Computed values

At the r2SCAN+U level, Ca<sub>2</sub>VO<sub>4</sub> (I4/mmm, No. 139) (remark: the magnetic order is undecided) shows a net magnetization of 0.00 μB per atom.

According to r²SCAN, U2Tc (Cmmm) has a net magnetization of 0.09 μB per atom.

At the r²SCAN level, CaLaFeVO<sub>6</sub> (Pc, No. 7) (remark: the magnetic order is undecided) shows a net magnetization of 0.40 μB per atom.

At the r²SCAN level, Hf<sub>8</sub>Zr<sub>7</sub>WO<sub>32</sub> (P1, No. 1) (remark: the magnetic order is undecided) shows a net magnetization of 0.04 μB per atom.

At the r2SCAN+U level, CrTaO4 (I41md) shows a net magnetization of 0.00 μB per atom.

At the r²SCAN level, Sc3Zr2In3 (P63/mcm) shows a net magnetization of 0.00 μB per atom.

According to r²SCAN, HfMnCo4 (F-43m) has a net magnetization of 1.58 μB per atom.

According to r²SCAN, Ni<sub>5</sub>Si (P4/mmm, No. 123) (remark: the magnetic order is undecided) has a net magnetization of 0.34 μB per atom.

According to r²SCAN, Yb2V2O7 (Fd-3m) has a net magnetization of 0.00 μB per atom. In the lab, it shows a net moment of 0.482 μB/atom (give or take 0.1, at 4.2 K, by bulk magnetic measurements).

At the r²SCAN level, potassium hexafluoroyttrate (K<sub>3</sub>YF<sub>6</sub>) (P2<sub>1</sub>/c, No. 14) shows a net magnetization of 0.00 μB per atom.

At the r2SCAN+U level, triclinic copper tungstate shows a net magnetization of 0.00 μB per atom.

At the r²SCAN level, Ag<sub>2</sub>CdGeTe<sub>3</sub>Se (P1, No. 1) shows a net magnetization of 0.00 μB per atom.

At the r²SCAN level, Nb<sub>48</sub>NiSi<sub>15</sub> (P1, No. 1) shows a net magnetization of 0.00 μB per atom.

According to r²SCAN, Ca<sub>3</sub>EuO<sub>4</sub> (P4/mmm, No. 123) (remark: the magnetic order is undecided) has a net magnetization of 0.88 μB per atom.

According to r2SCAN+rVV10, Te<sub>7</sub>O<sub>6</sub>F<sub>30</sub> (R-3, No. 148) has a net magnetization of 0.00 μB per atom.

According to HSE, Mg<sub>32</sub>C<sub>15</sub>Sb (Im-3m, No. 229) has a net magnetization of 0.00 μB per atom.

According to r2SCAN+rVV10, CuSiSbTe (R3m) has a net magnetization of 0.00 μB per atom.

At the r²SCAN level, YMgHg<sub>2</sub> (Fm-3m, No. 225) shows a net magnetization of 0.00 μB per atom.

At the r2SCAN+rVV10 level, Bi<sub>12</sub>TiO<sub>20</sub> (I23, No. 197) shows a net magnetization of 0.00 μB per atom.

At the r²SCAN level, La2Ni2Bi (Cmmm) shows a net magnetization of 0.00 μB per atom.

At the HSE level, Cs<sub>12</sub>CaHg<sub>11</sub>Sb<sub>12</sub>Se<sub>36</sub> (Cm, No. 8) shows a net magnetization of 0.00 μB per atom.

At the r²SCAN level, ScIr<sub>32</sub>In<sub>15</sub>B<sub>32</sub> (C2/m, No. 12) shows a net magnetization of 0.00 μB per atom.

According to r2SCAN+U, Ca5MnO6 (C2/m) has a net magnetization of 0.00 μB per atom.

According to r2SCANh, Cu<sub>16</sub>SbP<sub>15</sub>N<sub>32</sub> (I-4, No. 82) has a net magnetization of 0.00 μB per atom.

According to r²SCAN, NiZr3N3 (P4/mmm) has a net magnetization of 0.00 μB per atom.

According to r²SCAN, Pd<sub>4</sub>Cu<sub>5</sub>Al (P4/mmm, No. 123) has a net magnetization of 0.00 μB per atom.

At the r2SCAN+rVV10 level, La<sub>5</sub>Sn<sub>2</sub>Ge (Pbam, No. 55) (remark: the magnetic order is undecided) shows a net magnetization of 0.34 μB per atom.

At the r²SCAN level, VWSe<sub>4</sub> (P-6m2, No. 187) (remark: the magnetic order is undecided) shows a net magnetization of 0.17 μB per atom.

At the r²SCAN level, Ti<sub>7</sub>Te (Fm-3m, No. 225) (remark: the magnetic order is undecided) shows a net magnetization of 0.00 μB per atom.

According to r²SCAN, Y<sub>7</sub>Zr<sub>8</sub>TaN<sub>16</sub> (P-1, No. 2) has a net magnetization of 0.00 μB per atom.

At the r²SCAN level, La<sub>4</sub>Zn<sub>2</sub>N (Fd-3m, No. 227) (remark: the magnetic order is undecided) shows a net magnetization of 0.12 μB per atom.

According to r²SCAN, Bi<sub>2</sub>SeS<sub>2</sub> (R-3m, No. 166) has a net magnetization of 0.00 μB per atom.